Calculated properties

At the r²SCAN level, an interstitial C atom in Mg10Ni3Pt27 (I4/m) shows a binding energy of one added C atom of 1.22 eV, a volume that one added C atom takes up of 1.6 Å³ and a change of the cell's net moment with one C atom added of -5.22 μB.

At the r2SCAN+rVV10 level, MgWN2 (R-3m) shows a volume of 9.8 Å³ per atom.

According to r²SCAN, Hf5AgHg2 (P4_2/mcm) has a magnetic moment of 0.00 μB per atom.

According to r²SCAN, CsRbSm2S4 (Pmma) has a formation energy of -2.13 eV per atom.

According to r²SCAN, PrCuO2 (R-3m) has a volume of 17.7 Å³ per atom. In experiments on PrCuO2 (R-3m), the volume is 17.34 Å³/atom (diffraction).

According to r²SCAN, KZr10O2N9 (R3m) has a calculated band gap of 0.00 eV.

At the r2SCAN+U level, Y7AlW8O32 (Fmmm) shows a bulk modulus of 193 GPa.

At the HSE06 level, Sr2HfO4 (Pbca) shows a magnetic moment of 0.00 μB per atom.

At the a learned potential, on slabs that it relaxed and DFT didn't level, Mg5Ti2Nb2C3O6 (P-3m1) shows a mean surface energy of the equilibrium shape, from slabs that a learned potential relaxed and DFT didn't of 1.45 J/m², a share of the equilibrium shape on its main form of face, from slabs that a learned potential relaxed and DFT didn't of 100 %, a flatness of the equilibrium shape, from slabs that a learned potential relaxed and DFT didn't of 1, an elongation of the equilibrium shape, from slabs that a learned potential relaxed and DFT didn't of 1 and a sphericity of the equilibrium shape, from slabs that a learned potential relaxed and DFT didn't of 0.81.

According to r²SCAN, Ba2Ca3Si2N6(11-1) (C2/c) has an ionization energy of 2.18 eV.

At the r²SCAN level, silicon carbide (P4_2/mnm) shows a magnetic moment of 0.00 μB per atom.

According to r²SCAN, BaMgH3Cl(102) (Pnma) has a surface energy of 0.32 J/m².

According to r2SCAN+rVV10, In2Se5 (C2) has a magnetic moment of 0.00 μB per atom.

According to r²SCAN, B33 ZrCu(010) has a surface energy of 1.64 J/m².

According to r2SCAN+U, Mn2Cr5SbO12(01-13) (P-3m1) (remark: may be polar) has a surface energy of 1.51 J/m².

According to r²SCAN, ThTa26C27 (Fm-3m) has a density of 14.21 g/cm³, an energy above competing phases of 50 meV/atom, a cohesive energy of 8.38 eV/atom and a states at Fermi level of 0.25 per eV per atom.